DFT results

PtNiSi4 [R-3m]; HSE; volume per atom 14.5 Å3/atom
Ca2PdCu [Fm-3m, #225]; OFR2; volume per atom 21.3 Å3/atom
Nb2CoPd3 [C2, #5]; PET-OMat-S (machine-learned potential); volume per atom 15.4 Å3/atom
Ra2YMoO6 [Fm-3m]; GGA-PBEsol; volume per atom 14.9 Å3/atom
LuNi2Si2 [I4/mmm], +1% uniaxial strain along [100]; HSE03+SOC; volume per atom 14.4 Å3/atom
MgNiO2 [I4_1/amd, #141]; HSE (remark: not the ground state); volume per atom 9.2 Å3/atom
Mo3Se4TeS [Cm]; optB88-vdW; volume per atom 22.1 Å3/atom
Sn6PbSi3 [R3m, #160]; HSE; volume per atom 30.8 Å3/atom
MgPbSn2Te4 [P2/m, #10], +1.5% biaxial strain in the (001) plane; GGA-PBEsol; volume per atom 30.9 Å3/atom
cadmium selenide [P4_2/mnm, #136]; GGA-PBEsol; volume per atom 29.6 Å3/atom; vs observed: CdSe (P63mc): volume 28.05 Å³/atom (diffraction)
BaAl2SiSe6 [P1, #1]; r²SCAN; volume per atom 26.9 Å3/atom
LiLa2NbO6 [R3, #146]; GGA-PBEsol; volume per atom 12.4 Å3/atom
NbV3W2 [P3m1, #156]; TM; volume per atom 14.9 Å3/atom
InSbO4 [F-43m]; SevenNet-0 (machine-learned potential); volume per atom 30.3 Å3/atom
CaMg2Te3 [Cmcm, #63]; GGA-PBEsol; volume per atom 33.6 Å3/atom
TaW2MoAs4 [Amm2, #38]; r2SCAN+SOC; volume per atom 16.4 Å3/atom